CsTlTe2Se4 (I-42m)
functional: r2SCAN+rVV10
cell volume per atom: 32 Å³ per atom

Cs2CuMnI6 (I4/mmm)
functional: r2SCAN+U+rVV10
cell volume per atom: 38 Å³ per atom

monoclinic ZrTi2NbN4 (P2/m, no. 10)
functional: r2SCAN
cell volume per atom: 10 Å³ per atom

VCoGe (F-43m)
functional: r2SCAN
cell volume per atom: 14 Å³ per atom

orthorhombic Zr3NiIr2GaAl2 (Amm2, no. 38)
functional: r2SCAN
cell volume per atom: 17 Å³ per atom

CsCaCuCl4 (P21/m)
functional: r2SCAN+rVV10
cell volume per atom: 27 Å³ per atom

tetragonal CdTl2SnPo4 (I-42m, no. 121)
functional: r2SCAN+rVV10
cell volume per atom: 34 Å³ per atom

monoclinic BaMn2FeSi2O9 (C2, no. 5)
functional: r2SCAN+U
cell volume per atom: 13 Å³ per atom

tetragonal Mg2RhAu4 (I4/mmm, no. 139)
functional: r2SCAN
cell volume per atom: 18 Å³ per atom

tetragonal ScPd2Si2 (I4/mmm, no. 139)
functional: r2SCAN
cell volume per atom: 16 Å³ per atom

Ag3Ni3PdO8 (C2/m)
functional: r2SCAN+U
cell volume per atom: 12 Å³ per atom

monoclinic C11H8N2S (P21, no. 4)
functional: r2SCAN+rVV10
cell volume per atom: 10 Å³ per atom
expt.: volume = 10.68 Å³/atom (150 K, diffraction)

monoclinic Tl2AgU2Te6 (C2/m, no. 12)
functional: r2SCAN+rVV10
cell volume per atom: 35 Å³ per atom

orthorhombic Ti2Pd8P (Immm, no. 71)
functional: r2SCAN
cell volume per atom: 15 Å³ per atom

K3Ce2YO6 (C2/m)
functional: r2SCAN+U
cell volume per atom: 17 Å³ per atom

tetragonal CuGe4Te5 (I4/mmm, no. 139)
functional: r2SCAN+rVV10
cell volume per atom: 25 Å³ per atom

tetragonal Lu2Cu2In (P4/mbm, no. 127)
functional: r2SCAN
cell volume per atom: 20 Å³ per atom

tetragonal SrIr2InSn (P4/nmm, no. 129)
functional: r2SCAN
cell volume per atom: 22 Å³ per atom

monoclinic Mg8Pt2Ge (C2/m, no. 12)
functional: r2SCAN
cell volume per atom: 19 Å³ per atom

tetragonal V4Ru5Si (P4/mmm, no. 123)
functional: r2SCAN
cell volume per atom: 13 Å³ per atom

trigonal KBaMoF6 (P-31c, no. 163)
functional: r2SCAN+U
cell volume per atom: 17 Å³ per atom

tetragonal Ra2CuHgO4 (P4/mmm, no. 123)
functional: r2SCAN+U
cell volume per atom: 19 Å³ per atom

trigonal MgCd2As2 (P-3m1, no. 164)
functional: r2SCAN
cell volume per atom: 22 Å³ per atom

trigonal PbUHfS6 (P-31c, no. 163)
functional: r2SCAN+rVV10
cell volume per atom: 25 Å³ per atom